First-principles data

## LiCaAl3N4 (I41/a)
HSE06 hybrid DFT results
calculated least direct gap: 4.56 eV

## Bi3GaSe6 (I41/amd)
r²SCAN+rVV10 results
net magnetic moment: 0.00 μB/atom

## BaPdBiSb (Cmcm, no. 63)
DFT (PBEsol) results
volume: 28.6 Å³/atom

## ThCl (R-3m, no. 166)
r2SCAN meta-GGA results
formation energy: -1.40 eV/atom

## NiBeAs (F-43m, no. 216)
r2SCAN meta-GGA results
volume: 12.6 Å³/atom

## BaSn2S5 (Fd-3m, no. 227)
an independent-particle absorption spectrum (r²SCAN+rVV10, shifted to HSE06's gap) results
birefringence at 589 nm: 0.000

## Na2TiO3 (C2/m, no. 12)
HSE06 hybrid DFT results
volume: 11.1 Å³/atom

## ScRh3H5 (P-42m, no. 111)
r2SCAN meta-GGA results
formation energy: -0.32 eV/atom

## Al2SiO5 (Pnnm, no. 58)
r2SCAN meta-GGA results
net magnetic moment: 0.00 μB/atom

## NaBe2(BO3)F2 (R32)
r2SCAN meta-GGA results
formation energy: -2.97 eV/atom

## Bi3O2SBr3 (P4mm, no. 99)
r²SCAN+rVV10 results
mean electron effective mass: 0.36 m_e

## LaBiO2Te (C2/m)
r2SCAN meta-GGA results
electronic permittivity: 8.93

## β-GaSe (P63/mmc)
DD-RSH-CAM with spin-orbit coupling results
calculated band gap: 2.09 eV
measured: band gap = 2.0 eV

## Sn(SCN)2 (P-1, no. 2)
r2SCAN meta-GGA results
electronic permittivity: 4.59

## NaSCN (Pca2_1, no. 29)
DFT (PBEsol) results
density: 1.88 g/cm³
measured: NaSCN (rhombic, Pnma): density = 1.73 g/cm³ (293 K)

## SrPd2Ga2 (I4/mmm)
DFT (PBEsol) results
volume: 19.6 Å³/atom